As measured, KCoF3 (Pm-3m) has a static permittivity of 7.04 (capacitance at 100 kHz). When perovskite KCoF3 (space group Pm-3m) is calculated with DFT-PBE, the static dielectric constant is 9.1.